DFT results

Task: estimate the PET-OMat-S (machine-learned potential) result for SnZn₄S₅ [R3m].
Answer: softest optical mode frequency at q = 0 (negative if unstable) 37.13 1/cm

Q: What does DFT-PBEsol give for Ta₂NbN₃ [P6̄] (+1% biaxial strain parallel to (101̄0)) (remark: doubtful: the average over energy may be far from the value at the Fermi level itself, and can even change the other way)?
A: The mean density of states in a window of roughly ±0.2 eV centred on EF is 0.109 states/eV per atom.

Task: estimate the DFT-PBEsol result for copper indium diselenide (CuInSe₂) [P3m1].
Answer: softest optical mode frequency at q = 0 (negative if unstable) 28.45 1/cm

Q: What does rVV10 give for Y2ScNb [Pmm2]?
A: The mean density of states in a window of roughly ±0.2 eV centred on EF is 1.189 states/eV per atom and the average electron speed at the Fermi level is 2.371 10⁵ m/s.

Task: estimate the DFT-PBEsol result for ErVC₂ [R3̄m] (in the ErNbC₂ lattice).
Answer: average nearest-neighbor distance 2.257 Å and average nearest-neighbor distance at the 6-coordinate V site 2.187 Å

Q: What does DFT-PBE give for Mg₄Cu₃O₇ [R3̄m]?
A: The heat of formation is -1.72 eV atom⁻¹.

Q: What does MACE-MPA-0 (machine-learned potential) give for MgSiO3 [R32] (remark: without LO-TO splitting)?
A: The maximum zone-center phonon frequency (no LO-TO splitting) is 810 1/cm.
Experimentally, MgSiO3 (R-3) has a highest zone-centre phonon of 802 cm⁻¹ (powder, 293 K, Raman spectroscopy).

Q: What does DFT-HSE06 give for MgCdNF [P3m1] (at 3 GPa)?
A: The calculated lowest direct band-gap energy E_dir is 0.249 eV.